DFT results

Within PBE, Rb2PdC2 in P-3m1 is found to have a volume of 27.4 Å³ per atom. Experiment gives Rb2PdC2 (P-3m1) a volume of 26.30 Å³/atom (diffraction).
SrP₂O₆ in C2, monoclinic was studied in r2SCAN, where its density equals 3.19 g/cm³ and its cohesive energy equals 5.53 eV/atom. When SrP2O6 (amorphous) is measured, the density is 3.2 g/cm³ (metaphosphate glass).
Within HSE06, KBS₂O₈ in P1, triclinic is found to have a calculated least direct gap of 8.11 eV.
Within r2SCAN, Li₂CaTiO₄ in Pmn2₁, orthorhombic is found to have a density of 2.92 g/cm³, an energy above competing phases of 31 meV/atom and a cohesive energy of 5.59 eV/atom.
TlCu₂VO₄ in P4̄2₁c, tetragonal (start: r²SCAN) was studied in GW (G0W0 from r2SCAN), where its calculated band gap equals 2.86 eV.
Within PBE, Ni₁₂GeSi₆ in R3̄m, rhombohedral is found to have a density of 6.58 g/cm³, an energy above competing phases of 197 meV/atom, a cohesive energy of 4.96 eV/atom and a states at Fermi level of 0.31 per eV per atom.
Within r2SCAN+U, LiCrSiO4 in Imma is found to have an energy of formation of -2.68 eV per atom.
Within PBEsol+DMFT at 600 K, paramagnetic, γ-Co₂SiO₄ (double counting: following, kelvin: 600) is found to have a gap of the paramagnet by DMFT of 3.9 eV, a paramagnet's largest lasting local moment along one axis by DMFT of 2.9 μB and a largest instantaneous local moment along one axis by DMFT of 2.90 μB.
EuRhGe in I41md was studied in r2SCAN, where its bulk modulus equals 87 GPa.
Within PBE, Zn₃(SO₄)S₂ in P2₁, monoclinic is found to have a density of 3.73 g/cm³, an energy above competing phases of 60 meV/atom and a cohesive energy of 3.61 eV/atom.
Within r2SCAN, ZnNiF₆ in R3̄, rhombohedral is found to have a bulk modulus of 48 GPa.
RbK₄AlO₄ in Pmmn, orthorhombic was studied in r2SCAN, where its volume equals 19.4 Å³ per atom.
HfTa₂Ir₃Ge₃ in Imm2, orthorhombic was studied in PBE, where its net moment equals 0.00 μB per atom.
Cu3PSeS3 in Pmn21 was studied in r2SCAN, where its electronic permittivity by r2SCAN equals 8.81.
Within r2SCAN+U, AgMnF3 in R-3 is found to have an energy of formation of -2.21 eV per atom.
Ca₂MnGe₂ in Cmcm, orthorhombic was studied in PBE, where its density equals 4.12 g/cm³, its energy above competing phases equals 38 meV/atom, its cohesive energy equals 3.53 eV/atom and its states at Fermi level equals 0.45 per eV per atom.